Computed values

* titanium(IV) oxide(B): SevenNet-l3i5 (machine-learned potential) volume 12.2 Å³/atom; vs observed: TiO2 (P42/mnm): volume 10.39 Å³/atom (diffraction)
* galena (PbS) [Fm-3m]: MACE-MPA-0 (machine-learned potential) volume 27.3 Å³/atom; vs observed: volume 25.86 Å³/atom (120 K, diffraction)
* monoclinic Bi4AsTe4Cl [#12], nanosheet, 2 monolayers: PBE+D3 (remark: doubtful: the gap is so narrow that the bands may be crossed or inverted) computed smallest direct gap 0.186 eV
* trigonal MoSeTe [#164], nanosheet, 2 monolayers: DFT-LDA electron affinity 4.72 eV
* orthorhombic ordered Sn0.25Ge0.75 (100) [#31], d_slab = 6.3 Å, hydrogen termination: DFT-LDA electron affinity 3.34 eV
* ScV4N5 [P4/mmm]: r2SCAN meta-GGA density of states within about 0.4 eV of the Fermi level 0.511 states/eV per atom
* monoclinic ordered SnSe0.625S0.375 [#8]: HSE06 hybrid DFT (remark: doubtful: it includes the strain energy of another functional's geometry) energy of mixing from SnS and SnSe in the Pnma structure 3.013 meV/atom
* bismite (bismuth sesquioxide), (010)-oriented surface, 8.1 Å thick layer: DFT (PBEsol) ionization energy 5.10 eV
* anatase-type zirconium(IV) oxide (110) [#141], 7.1 Å thick layer: DFT (PBE) ionization energy 5.66 eV
* trigonal PbSbAsO6 (11-20) [#149], 7.8 Å thick layer: vdW-DF ionization energy 7.22 eV
* hexagonal VWSi [#189]: r2SCAN meta-GGA volume 14.0 Å³/atom
* laffittite (AgHgAsS3), neutral S monovacancy (VS) (next to 2 Ag, 1 As and 1 Hg), 36-atom supercell, elemental reference states: DFT (PBEsol) defect formation energy 1.66 eV